At the HSE06 level, Bi at the As position in AsCaNSr2 (No. 74) (substituted fraction x = 1/8) shows a calculated widest gap in the density of states around EF of 1.035 eV and a calculated energy separation between the highest filled and lowest empty states of 1.035 eV.
According to r2SCAN, a neutral vacant Fe site in Fe2Pd (No. 227) (supercell of 24 atoms) has a mean outward relaxation of the nearest neighbours around the defect of -0.161 Å and a maximum host-atom displacement Δr_max of 0.192 Å.
According to PBEsol, Co4S3Sb4Te (No. 1) has a mixing energy relative to CoSbS and CoSbTe in the P21/c structure of 50.04 meV per atom.
According to vdW-DF3-opt2, the (001) surface of Ca2NbN3 (C2/c) (10.5 Å film) has a calculated lowest direct band-gap energy E_dir of 1.639 eV.
At the HISS level, the (0001) facet of Ta3Te4 (No. 176) (7.1 Å thick film) (remark: doubtful: it includes the strain energy of another functional's geometry) shows a surface formation energy of 0.88 J/m².
At the DSH level, strontium monosulfide (No. 194) shows a calculated energy band gap of 3.74 eV. Experimentally, SrS (Fm-3m) has a band gap of 4.1 eV (298 K).
According to MACE-MPA-0 (machine-learned potential), InRuZr6 (No. 148) has an arithmetic mean of the Voigt and Reuss shear moduli of 41.36 GPa, a VRH Young's modulus of 108.7 GPa, a C11 of 156.5 GPa, a C12 of 61.25 GPa, a C13 of 72.36 GPa and a C33 of 151.2 GPa.
According to MACE-MPA-0 (machine-learned potential), the (001) facet of RhTa (No. 51) (14.3 Å thick film) has a surface formation energy of 2.18 J/m².
At the HSE06+D3(BJ) level, WTe2 (Pmn21) shows a V/N of 23.8 Å³/atom.
At the PBEsol level, MnPt4PdAs (P4/mmm) shows an electronic density of states near the Fermi level (within about 0.4 eV) of 0.431 states/eV per atom, a DOS spin polarization near EF of 39.18 % and a maximum atom-resolved spin moment of 3.939 Bohr magnetons.
According to PBEsol, Ga2MnO8W (No. 65) has an orientationally averaged effective hole mass (harmonic average) of 2.218 m_0, an arithmetic mean of the Voigt and Reuss shear moduli of 96.71 GPa, a VRH Young's modulus of 249.3 GPa, a maximum atom-resolved spin moment of 2.461 Bohr magnetons, a Poisson's ratio (Hill) of 0.289 and a longitudinal sound velocity vl (polycrystalline) of 6.885 km s⁻¹.
According to r2SCAN, the (110) facet of InPdRhY (No. 216) (7.0 Å thick film) has a surface formation energy of 1.14 J/m².
According to EV93, zinc tantalate (No. 12) (remark: doubtful) has an orientationally averaged effective hole mass (harmonic average) of 1.940 m_0.
At the HSE06 level, the (100) facet of MoW3 (No. 129) (6.3 Å thick film) (remark: doubtful: it includes the strain energy of another functional's geometry) shows a surface formation energy of 4.29 J/m².
At the r2SCAN+SOC level, Mg at the Ag position in AgS3Ta (No. 63) (substituted fraction x = 1/6) (remark: doubtful: it includes the strain energy of another functional's geometry) shows a substitution energy E_sub of -1.71 eV.
According to r2SCAN, P substituting for Ru in RuO2 (P42/mnm) (25% P) (remark: doubtful) has an atomic volume change ΔΩ/Ω0 of -2.817 %.
At the r2SCAN+SOC level, the (100) facet of AsPVW (No. 31) (9.8 Å thick film) shows a calculated energy band gap of 0.00 eV.
According to HSE12s, a (001) thin film of Pd4PtRh (approximately 13 Å thick, indexed in the ordered unit cell, with Cu on the outermost Pd sites) has an electronic density of states near the Fermi level (within about 0.2 eV) of 0.410 states/eV per atom, a DOS spin polarization near EF of -53.31 % and a maximum atom-resolved spin moment of 1.794 Bohr magnetons.
According to r2SCAN+D3(BJ)+SOC, a neutral vacant Si site in NbRh5Si (No. 123) (28 atoms per supercell, pure elements as reference) has a formation enthalpy of 4.87 eV.
At the r2SCAN level, a neutral vacant In site in Ca9In4N (No. 2) (supercell of 28 atoms) shows an electronic density of states near the Fermi level (within about 0.4 eV) of 0.643 states/eV per atom.
According to PBEsol, Al3InZr8 (No. 44) has a longitudinal sound velocity vl (polycrystalline) of 5.386 km s⁻¹, a shear sound speed (polycrystalline) of 2.942 km s⁻¹ and a Debye temperature from elastic wave velocities of 357.7 K.
At the r2SCAN+SOC level, a neutral Hf-on-Zr antisite defect in Hf3PdSb2Zr3 (No. 157) (27 atoms per supercell, pure elements as reference) (remark: doubtful: it includes the strain energy of another functional's geometry) shows a formation enthalpy of 0.34 eV.
According to r2SCAN, the (10-10) facet of wurtzite cadmium(II) selenide (No. 186) (3.7 Å thick film) has an IP of 5.83 eV. When CdSe (P63mc) is measured, the ionisation energy is 6.6 eV (photoemission threshold).
According to LDA, the (100) facet of Cd2P4SiSn (No. 82) (5.8 Å thick film) (remark: doubtful: it includes the strain energy of another functional's geometry) has a surface formation energy of 0.84 J/m².
According to r2SCAN, a neutral vacant Mg site (site 3 of 4) in Ag4Ca3Mg7 (No. 12) (42 atoms per supercell, pure elements as reference) has a formation enthalpy of 1.04 eV.
According to PBEsol, the (11-20) facet of AsCdGaS (No. 160) (4.0 Å thick film) has an IP of 5.69 eV.
According to LDA, S at the Te position (site 1 of 3) in Sn4Te5 (No. 164) (doped with 5% sulfur) has an electronic density of states near the Fermi level (within about 0.4 eV) of 0.492 states/eV per atom.
According to PBEsol, Ga at the Zn position in Pt6ScZn (No. 123) (substituted fraction x = 1/4) has a substitution energy E_sub of -0.52 eV.
According to r2SCAN, MgS2Se2Zn3 (No. 156) has a lattice constant a of 3.952 Å and a lattice constant c of 25.93 Å.
According to PBEsol, AgZn4 (C2/m) has an electronic density of states near the Fermi level (within about 0.2 eV) of 0.274 states/eV per atom.
According to r2SCAN, SrFeSn3 (Fmm2) has a calculated energy band gap of 0.00 eV.
According to HSE06, Rh3Zn (No. 166) has an electronic density of states near the Fermi level (within about 0.4 eV) of 0.608 states/eV per atom.